Calculated properties

Task: estimate the PBEsol result for the (010) surface of TaNbO5 in Cm (9.6 Å film).
Answer: conduction band minimum below the vacuum level 4.08 eV

Task: estimate the HSE03 result for Ge2 N4 Si1 in Cc.
Answer: calculated maximum gap around the Fermi energy 3.583 eV and calculated ε(lowest unoccupied) − ε(highest occupied) 3.583 eV

Task: estimate the PBEsol+D3(BJ) result for As1 B1 Ga1 N1 in P-6m2.
Answer: calculated bandgap energy 0.51 eV

Task: estimate the PBE result for neutral interstitial Li in Ge1 Sb2 Se1 Te3 in R3m (28-atom supercell, elemental reference states) (remark: doubtful: it includes the strain energy of another functional's geometry).
Answer: E_form -0.51 eV

Task: estimate the EAM (force field) result for Fe3CoPdNi in Amm2.
Answer: wavenumber of the lowest-lying optical phonon at the Brillouin zone centre (negative if imaginary) 138.8 1/cm

Task: estimate the PBE result for a two-dimensional (2D) nanosheet of Bi1 S1 Sb1 Te2 (remark: doubtful).
Answer: orientationally averaged effective hole mass (harmonic average) 0.465 m₀

Q: What does PBEsol give for S4 V5 in I4/m?
A: The mean atomic volume is 13.6 Å³ per atom.
When it is measured, the volume is 14.47 Å³/atom (diffraction).

Q: What does PBE give for MnP-type IrSi in Pnma (remark: doubtful: it includes the strain energy of another functional's geometry)?
A: The formation energy from the elements is -0.64 eV atom⁻¹.
As measured, it has a formation enthalpy of -133.89 kJ/mol, or -0.69383 eV/atom.